First-principles data

| compound | symmetry | case | method | volume [Å³ per atom] | measured |
|---|---|---|---|---|---|
| vacancy-ordered double perovskite Cs2TeBr6 | - | uniaxially strained by +0.75% along [001] | DFT-PBEsol | 35.8 | unstrained Cs2TeBr6 (Fm-3m): volume 35.85 Å³/atom (diffraction) |
| PdPtSi2 | P4mm | uniaxially strained by +1% along [100] | AM05 | 14.1 | - |
| B1 InN | - | under biaxial strain of -0.8% in the (001) plane | WC | 12.7 | unstrained InN (P63mc): volume 15.39 Å³/atom (diffraction) |
| ramsdellite-type TiO2 | - | under biaxial strain of +2% in the (100) plane | DFT-PBEsol | 11.6 | unstrained TiO2 (Pnma): volume 11.43 Å³/atom (diffraction) |
| Ti2NbCu6 | P6/mmm | at 4.5 GPa | DFT (r2SCAN) | 12.8 | - |
| MoNi7 | Fm-3m | under biaxial strain of -4.5% in the (001) plane | DFT-PBEsol | 10.5 | - |
| ordered PtGe0.5Sn0.5 | Fdd2 | - | PET-OMat-S (machine-learned potential) | 19.1 | - |
| RbNbBr3 | P63/mmc | - | PET-OMat-S (machine-learned potential) | 31.9 | - |